Computed values

## tetragonal ordered In0.5Al0.5P (space group P-4m2, #115)
PET-MAD-S 1.6 (machine-learned potential) results
lowest zone-center optical phonon frequency (negative if imaginary): 103.9 cm-1

## rhombohedral Ti5C2N3 (space group R-3m, #166)
DFT (PBEsol) results
lattice parameter a: 2.998 Å
c: 36.76 Å
density: 5.315 g/cm^3
mean nearest-neighbour (NN) spacing: 2.113 Å

## trigonal Pt2Pd3Ge2Si3 (space group P3m1, #156)
DFT (PBEsol) results
cell volume per atom: 16.7 Å³/atom

## orthorhombic GeSnO3 (space group Amm2, #38)
PBEsol0 results
calculated E_gap: 2.52 eV

## Cd4TeS3 (space group P-43m), +0.8% uniaxial strain along [111]
DFT (PBEsol) results
lowest zone-center optical phonon frequency (negative if imaginary): 46.42 cm-1

## monoclinic W2MoReTe8 (space group Pm, #6), at 4 GPa
DFT-LDA results
density of electronic states g(E) within roughly 0.4 eV on either side of the Fermi level: 0.409 states/eV per atom

## orthorhombic InB7P8 (space group Pmm2, #25), at 6 GPa
r2SCAN+D3(BJ) results
largest B–ligand distance in the first coordination shell: 1.929 Å
volumetric strain: -12.59 %

## tetragonal InGa2N3 (space group I-4m2, #119), +2% uniaxial strain along [001]
PET-OMat-S (machine-learned potential) results
strain energy: 2.347 meV/atom
σ (uniaxial, tension positive): 2.918 GPa

## beta-Fe2PO5, +1.6% uniaxial strain along [001]
DFT (PBEsol) results
cell volume per atom: 11.2 Å³/atom
measured: unstrained Fe2PO5 (I41/amd): volume 11.13 Å³/atom (17 K, diffraction)

## orthorhombic NiWMo2 (space group Cmm2, #35), +1.6% uniaxial strain along [100]
r2SCAN meta-GGA results
density of electronic states g(E) within roughly 0.2 eV on either side of the Fermi level: 0.745 states/eV per atom
⟨vF⟩: 4.732 10⁵ m/s

## cubic ordered Cs0.5K0.5 (space group Pm-3m, #221), -3% biaxial strain in the (001) plane
PET-OMat-S (machine-learned potential) results
cell volume per atom: 93.7 Å³/atom

## orthorhombic CaPbHf2O6 (space group Amm2, #38), at 2.5 GPa
r2SCAN meta-GGA results
largest Hf–ligand distance in the first coordination shell: 2.162 Å
volumetric strain: -1.744 %